Simulation summary

Calculations on Sn substituting for Ga in zinc-blende GaN [F-43m] (1 in 16) with PBEsol yield a lattice constant a of 4.544 Å, a mean dopant–neighbour distance over the 4 closest atoms of 2.082 Å and a relative change in volume per atom of 2.987 %. With r2SCAN, we obtain for TaNbVN3 [P3m1] a lattice constant a of 2.891 Å and a c of 8.406 Å. With LDA, we obtain for Hg2SeS [P-4m2] a lattice constant a of 4.213 Å and a c of 5.964 Å. Calculations on Zn substituting for Ga (site 3 of 8) in Ga8Te3Se4S [P3m1] (1 in 24) with PBE+D3(BJ) yield a lattice constant a of 3.884 Å, a c of 31.69 Å, a mean dopant–neighbour distance over the 4 closest atoms of 2.436 Å and a relative change in volume per atom of -1.121 %. Calculations on Al2Pd3 [I4/mmm] with r2SCAN yield a lattice constant a of 3.050 Å and a c of 15.40 Å. As measured, NiH (Fm-3m) has a = 3.74 Å (powder, 120 K, neutron diffraction). Calculations on NiH [Fm-3m] with PBEsol yield a lattice constant a of 3.674 Å, a density of 7.994 g/cc, a mean nearest-neighbor separation of 1.837 Å and an average distance d_avg from Ni to the 6 nearest atoms of 1.837 Å. In the lab, SiO2 (C2221) shows a = 5.034, b = 8.755, c = 8.212 Å (diffraction, on the paper's own axes) and a density of 2.26 g/cm³ (α-tridymite, natural mineral). Calculations on SiO2 [C2221] with r2SCAN yield a lattice constant a of 4.941 Å, a b of 8.845 Å, a c of 8.205 Å, a density of 2.226 g/cc, a mean nearest-neighbor separation of 1.607 Å and a separation of the closest pair of atoms of 1.602 Å. Calculations on NbSnSe2Te2 [P2/m] with PBE+D3(BJ) yield a lattice constant a of 6.118 Å, a b of 3.675 Å, a c of 7.057 Å, a density of 6.539 g/cc, a mean nearest-neighbor separation of 2.686 Å and an angle between the a and c axes of the conventional cell of 90.20 degrees. In the lab, GeSSe (β) shows a density of 3.6 g/cm³ (after shock compression). Calculations on GeSSe [P3m1] with PBE+D3(BJ) yield a lattice constant a of 3.511 Å, a c of 5.840 Å, a density of 4.891 g/cc, a mean nearest-neighbor separation of 2.481 Å and an average distance d_avg from Ge to the 6 nearest atoms of 2.494 Å. In experiments on RbLaO2 (R-3m), a = 3.739, c = 19.64 Å (diffraction). With PBE, we obtain for RbLaO2 [R-3m] a lattice constant a of 3.756 Å and a c of 19.80 Å. Calculations on In7GaAs8 [Pm] with LDA yield a lattice constant a of 7.329 Å, a b of 4.233 Å, a c of 14.04 Å and an angle between the a and c axes of the conventional cell of 100.0 degrees. In experiments on ZrCu2Al (Fm-3m), a = 6.215 Å (Cu2MnAl type). With PBEsol, we obtain for Heusler ZrCu2Al a lattice constant a of 6.169 Å, a density of 6.941 g/cc, a mean nearest-neighbor separation of 2.671 Å and a separation of the closest pair of atoms of 2.671 Å. With PBEsol, we obtain for Si2GeSn [P-4m2] a lattice constant a of 4.077 Å and a c of 5.796 Å. With r2SCAN, we obtain for a Se(Sb) center in niobium iron antimonide half-Heusler (1 out of 8) a lattice constant a of 5.898 Å, a mean dopant–neighbour distance over the 4 closest atoms of 2.489 Å and a relative change in volume per atom of -1.306 %. Calculations on SnPb3Se2Te2 [C2/m] with PBEsol yield a lattice constant a of 14.66 Å, a b of 4.407 Å, a c of 7.599 Å, a density of 7.918 g/cc, a mean nearest-neighbor separation of 3.067 Å and an angle between the a and c axes of the conventional cell of 99.87 degrees. With PBEsol, we obtain for Ta substituting for Nb in Nb2CN [P-3m1] (under +2% of biaxial strain in the (0001) plane, 1 in 18) a lattice constant a of 3.073 Å, a c of 5.369 Å, a mean dopant–neighbour distance over the 6 closest atoms of 2.216 Å and a relative change in volume per atom of 0.021 %. With PBE+D3(BJ), we obtain for As substituting for S in Hf2SSeTe2 [Cm] (1 in 6) a lattice constant a of 14.19 Å, a b of 3.739 Å, a c of 6.540 Å, a mean dopant–neighbour distance over the 3 closest atoms of 2.630 Å and a relative change in volume per atom of -0.265 %. With PBEsol, we obtain for a P(Se) center (next to 3 Bi and 3 Sb) in a sheet of GeBiSbSe4 (1 out of 16) a lattice constant a of 3.965 Å, a z_max − z_min of the atomic positions of 10.30 Å, a mean dopant–neighbour distance over the 6 closest atoms of 2.885 Å and a ΔA_atom/A_atom of -1.183 %. In experiments on BaAg5 (P6/mmm), a = 5.803, c = 4.612 Å (diffraction). Calculations on BaAg5 [P6/mmm] with PBEsol yield a lattice constant a of 5.731 Å and a c of 4.580 Å. Calculations on In2GaAs3 [Cm] (at a (001) biaxial strain of -1%) with PBE yield a lattice constant a of 7.422 Å, a b of 12.68 Å and a c of 4.224 Å. With r2SCAN, we obtain for a Pb(Hf) center in HfTiN [Cmmm] (Pb doping level: 25%) a lattice constant a of 6.920 Å, a b of 7.920 Å, a c of 3.124 Å, a mean dopant–neighbour distance over the 3 closest atoms of 2.546 Å and a relative change in volume per atom of 3.129 %. With PBEsol, we obtain for a N(O) center (site 2 of 4) in Ba3Hf2SnO9 [P4/mmm] (N doping level: 11.1%) a lattice constant a of 4.153 Å, a c of 12.49 Å, a mean dopant–neighbour distance over the 2 closest atoms of 2.115 Å and a relative change in volume per atom of 1.274 %. With PBEsol, we obtain for Cs2Tl2BrCl5 [I4mm] a lattice constant a of 7.815 Å, a c of 11.31 Å, a density of 4.478 g/cc, a mean nearest-neighbor separation of 2.873 Å and an average distance d_avg from Cs to the 12 nearest atoms of 3.949 Å. Measurements on BaZn2As2 (I4/mmm) find a = 4.12, c = 13.578 Å (powder, XRD). With PBEsol, we obtain for tetragonal BaZn2As2 a lattice constant a of 4.082 Å and a c of 13.32 Å. Experiment gives PtGa (P213) a = 4.911 Å (chiral cubic, FeSi-type, single crystal, 300 K, single-crystal X-ray diffraction). Calculations on PtGa [P213] with PBE yield a lattice constant a of 4.968 Å, a density of 14.34 g/cc, a mean nearest-neighbor separation of 2.621 Å and a separation of the closest pair of atoms of 2.621 Å. With PBE, we obtain for CdZn3S2Se2 [P3m1] a lattice constant a of 4.020 Å and a c of 13.33 Å. With PBE, we obtain for a B(Si) center (next to 3 Ge and 1 Si) in GeSi3 [R3m] (biaxial ε∥ = +4.5% in (0001) ({111} in cubic indices), 1/21 substitution) a lattice constant a of 4.096 Å, a c of 18.58 Å, a mean dopant–neighbour distance over the 4 closest atoms of 2.183 Å and a relative change in volume per atom of -1.625 %. Experiment gives ZnTiO3 (R3c) a = 5.095, c = 13.718 Å (powder X-ray diffraction). Experiment gives ZnTiO3 (R-3) a density of 5.12 g/cm³ (298 K). Calculations on LN-type zinc metatitanate with PBE yield a lattice constant a of 5.140 Å, a c of 13.94 Å, a density of 5.035 g/cc, a mean nearest-neighbor separation of 1.903 Å and a separation of the closest pair of atoms of 1.868 Å. Calculations on In2Ga3AlP6 [P1] with PBE yield a lattice constant a of 3.995 Å, a b of 6.932 Å and a c of 10.57 Å. Experimentally, YAl2 (Fd-3m) has a = 7.864 Å (X-ray diffraction). With r2SCAN, we obtain for C15 yttrium dialuminide a lattice constant a of 7.850 Å. With PBEsol, we obtain for an O(N) center (next to 1 Al and 3 In) in InAlN2 [R3m] (1 out of 14) a lattice constant a of 3.295 Å, a c of 16.52 Å, a mean dopant–neighbour distance over the 4 closest atoms of 2.090 Å and a relative change in volume per atom of 0.383 %. With PBEsol, we obtain for a Sb(Sn) center (6-fold site) in Sn3Ge2SiN8 [C2/m] (1 out of 6) a lattice constant a of 10.40 Å, a b of 6.061 Å, a c of 6.089 Å, a mean dopant–neighbour distance over the 6 closest atoms of 2.105 Å and a relative change in volume per atom of 0.804 %.